Cr2NbO6 (P42/mnm) | r2SCAN+U | volume per atom: 10.4 A^3/atom
RbMnCrF6 (F-43m) | r2SCAN+U | net spin moment: 0.89 Bohr magnetons per atom
monoclinic LaBr$_{2}$Cl (P2$_{1}$/m) | HSE06 hybrid DFT | theoretical E$_{g}$^dir: 4.82 eV
rhombohedral ZrMnSr$_{2}$O$_{6}$ (R$\bar{3}$) | r2SCAN meta-GGA | heat of formation: -3.11 eV per atom
rhombohedral RhSrF$_{6}$ (R$\bar{3}$m) | r2SCAN meta-GGA | density: 4.81 g cm⁻³ | cohesive energy of the solid: 4.28 eV per atom
BaThO3 (Pnma) | HSE06 hybrid DFT | theoretical E$_{g}$^dir: 4.96 eV
orthorhombic FeCoCs$_{3}$O$_{5}$ (Cmcm) | r2SCAN+U | heat of formation: -1.48 eV per atom
rhombohedral MnAs$_{2}$O$_{7}$ (R$\bar{3}$) | r2SCAN+U (remark: the magnetic order is undecided) | highest magnetic moment on any atom: 2.60 μ_B | volume magnetization μ$_{0M}$: 0.26 T | FM stabilisation energy against the most favourable competing order: 0.0 meV per magnetic atom
tetragonal LuBaF$_{5}$ (P4/nbm) | HSE06 hybrid DFT | theoretical E$_{gap}$: 8.69 eV
tetragonal Nb$_{2}$AuCs$_{2}$Cl$_{5}$ (I4/mmm) | r2SCAN+rVV10 | volume per atom: 26.5 A^3/atom
orthorhombic NaKSe (Pnma) | r2SCAN+rVV10 | volume per atom: 27.4 A^3/atom; vs observed: volume 28.00 Å³/atom (diffraction)
CoV2O5F2 (C2/m) | r2SCAN+U | volume per atom: 11.5 A^3/atom
cubic MgCsF$_{3}$ (Pm$\bar{3}$m) | HSE06 hybrid DFT | theoretical E$_{g}$^dir: 9.09 eV
orthorhombic MnCoCa$_{2}$O$_{5}$ (Ima2) | r2SCAN+U | volume per atom: 12.1 A^3/atom
CaMnN2 (Fdd2) | r2SCAN meta-GGA | net spin moment: 0.75 Bohr magnetons per atom
cubic SnWZr$_{2}$ (F$\bar{4}$3m) | r2SCAN meta-GGA | volume per atom: 19.7 A^3/atom
low-temperature covellite (CuS) | DFT (PBE) | heat of formation: -0.20 eV per atom; vs observed: CuS (hexagonal, P63/mmc): formation enthalpy -53 kJ/mol
triclinic C$_{3}$N$_{4}$ (P1) | r2SCAN+rVV10 | heat of formation: 0.24 eV per atom
Mo3O8Cl2 (P1) | r2SCAN+rVV10 | shear modulus of elasticity: 27 GPa | Young's modulus: 63 GPa
scheelite-type SrMoO4 (I41/a) | r2SCAN meta-GGA | density: 4.69 g cm⁻³ | E$_{compound}$ − E$_{competing}$ phases: -256 meV/atom | cohesive energy of the solid: 5.90 eV per atom; vs observed: density 4.662 g/cm³ (scheelite)
tetragonal Mn$_{7}$O$_{6}$Br$_{2}$ (P$\bar{4}$m2) | r2SCAN+U (remark: the magnetic order is undecided) | net spin moment: 0.33 Bohr magnetons per atom
glaserite-type V$_{2}$LuRb$_{3}$O$_{8}$ | r2SCAN+rVV10 | B$_{0}$: 55 GPa
monoclinic SrGeN$_{2}$ (C2/c) | r2SCAN meta-GGA | heat of formation: -0.55 eV per atom
trigonal VF$_{2}$ (P$\bar{3}$m1) | r2SCAN+rVV10 | FM stabilisation energy against the most favourable competing order: -16 meV per magnetic atom